First-principles data

Calculations on C40 TiSi2 (No. 180) (under uniaxial strain of +1.5% in the [1-100] direction, other dimensions fixed) with HSEsol yield a computed VBM–CBM gap of 0.00 eV. Experiment gives unstrained TiSi2 (Fddd) a band gap of 0 eV (a metal, no gap).
With DFT (LDA), we obtain for hexagonal ordered In0.25Al0.75Se (No. 186) (using the InAl3Te4 cell parameters) a computed VBM–CBM gap of 0.34 eV.
Calculations on tetragonal Al7P5As2 (No. 119) with DFT-HSE06 yield a computed VBM–CBM gap of 2.13 eV.
Calculations on hexagonal CdMoN2 (No. 186) (-1.5% uniaxial deformation along [0001]) with DFT-PBEsol yield a computed VBM–CBM gap of 0.00 eV.
Calculations on CuO2 (R-3m) with r2SCAN+rVV10 yield a computed VBM–CBM gap of 0.00 eV.
Calculations on trigonal SnGe4Si (No. 156) with DFT-PBEsol yield a computed VBM–CBM gap of 0.00 eV.
Calculations on tetragonal RbMnSb (No. 129) with DD-RSH-CAM yield a computed VBM–CBM gap of 1.65 eV.
Calculations on cubic AgBC4P4 (No. 215) with DFT-HSE06 yield a computed VBM–CBM gap of 4.06 eV.